Computed values

BaZn2Sb2 [P-3m1], (11-20) surface, 6.8 Å film; DFT (PBEsol); calculated lowest direct bandgap: 0.642 eV
K2TlVSe4 [I-42m], (001) surface, 15.3 Å film; r2SCAN meta-GGA; specific surface energy: 0.20 J/m^2
chalcopyrite silver indium telluride; SOGGA; modulus of rigidity (Hill average): 14.42 GPa; E$_{Hill}$: 39.19 GPa; c$_{11}$: 57.69 GPa; c$_{12}$: 40.30 GPa; c$_{13}$: 40.47 GPa; c$_{33}$: 57.74 GPa
IrPtSn4 [P4/mmm], (101) surface, 7.4 Å film; BLYP; calculated bandgap: 0.00 eV
AgHg2GaS4 [I-42m]; PET-OMat-S (machine-learned potential); mean atomic volume: 24.5 Å³/atom
hexagonal ScPd$_{6}$Ge$_{2}$ [P$\bar{6}$2m]; HSE06 hybrid DFT; calculated bandgap: 0.00 eV
cubic IrGe [P2$_{1}$3]; DFT (PBEsol); mean atomic volume: 14.4 Å³/atom [observed: IrGe (Pnma): volume 15.37 Å³/atom (diffraction)]
orthorhombic MgW$_{2}$O$_{6}$ [Pmn2$_{1}$], Ca$_{\mathrm{Mg}}$, 1 out of 4; HSE06 hybrid DFT; DOS within ~0.4 eV of E$_{F}$: 0.229 states/eV per atom
tetragonal La$_{2}$YPt$_{2}$ [P4/mbm], neutral La$_{\mathrm{i}}$, 30-atom supercell, elemental reference states; r2SCAN meta-GGA; formation enthalpy: 3.10 eV
Pt3Ni [I4/mmm], (100) surface, 5.7 Å film; PBEsol+DMFT; calculated bandgap: 0.00 eV
trigonal InSiTe$_{3}$ [P$\bar{3}$1m], 2D sheet, 3-layer; r2SCAN+D4; valence band maximum below the vacuum level: 5.38 eV
tetragonal BaCuSeF [P4/nmm], (100) facet, 4.2 Å slab; vdW-DF2; valence band maximum below the vacuum level: 4.08 eV [observed: BaCuSeF (P4/nmm): ionisation energy 5.17 eV (film, XPS/UPS)]
tetragonal ScRuC$_{2}$ [P4/nmm]; DFT (PBEsol); mean atomic volume: 11.5 Å³/atom
hexagonal yttrium fluoroselenide (YSeF) [P6$_{3}$/mmc], (10$\bar{1}$0) facet, 10.5 Å slab; DFT (PBEsol); specific surface energy: 0.92 J/m^2
Sr2NiSi3 [Pmm2]; SCAN; DOS within ~0.4 eV of E$_{F}$: 0.380 states/eV per atom
La2NBi [P4/nmm], (100) surface, 4.8 Å film; BEEF-vdW (remark: doubtful: it includes the strain energy of another functional's geometry); specific surface energy: 0.69 J/m^2